Calculated properties

* WAlGe (space group #153): r²SCAN+rVV10 (remark: 49% if the elements aren't told apart) fraction of the Wulff shape covered by the predominant {hkl} family 26 %
* Ni8Zn8CSb8 (space group #44), no spin: DFT (r2SCAN) E_f -0.09 eV atom⁻¹
* Cu2TiTe3 (space group #12): hybrid DFT (HSE06) calculated bandgap energy 0.39 eV
* Al2Ge2O7 (space group C2/c), interstitial Cu: r²SCAN, against HSE06's band edges donor ionisation energy (EC − ED) 1.00 eV, acceptor ionization energy 4.63 eV, trap depth of the deepest defect level, relative to the nearest band edge 1.55 eV
* AgZnGaTe3 (space group #8): r²SCAN+rVV10 bulk modulus B0 50 GPa
* ZnCN2 (space group I-42d): an optimally tuned hybrid (PBE-based, with a spin-orbit correction) calculated difference between the minimum direct gap and the fundamental gap with the optimally tuned hybrid functional 0.42 eV
* Na3Sr3GaAs4 (space group #186): r²SCAN+rVV10 volume 27.1 Å3/atom [experiment: volume = 27.33 Å³/atom (diffraction)]
* Ta2CBi (space group P63/mmc): DFT (r2SCAN) volume 16.7 Å3/atom
* Ca3WO6 (space group R3): r²SCAN+rVV10 volume 13.2 Å3/atom [experiment: Ca3WO6 (P21/c): volume = 12.91 Å³/atom (diffraction)]
* AuGa (space group #11): DFT (r2SCAN) density 12.47 g/cc, energy relative to competing phases 18 meV per atom, E_coh 3.33 eV atom⁻¹, N(EF) 0.24 per eV per atom
* VFe14Al (space group #65): DFT (r2SCAN) volume 11.9 Å3/atom
* Ca2Rh2Zn (space group #71): r²SCAN, from the Fermi surface mean plasma frequency 4.05 eV
* Mg12Zn11SiSe24 (space group #6): HSEsol calculated SOC-corrected band gap 1.32 eV, density 4.19 g/cc, energy relative to competing phases 73 meV per atom
* GeSb4Se7 (space group #164): hybrid DFT (HSE06) calculated bandgap energy 0.39 eV
* Sc3HfTa2N6 (space group #63): DFT (r2SCAN) density 9.60 g/cc, energy relative to competing phases 37 meV per atom, E_coh 7.16 eV atom⁻¹, N(EF) 0.21 per eV per atom
* Zn3TeSe2 (space group #44): hybrid DFT (HSE06) calculated bandgap energy 2.12 eV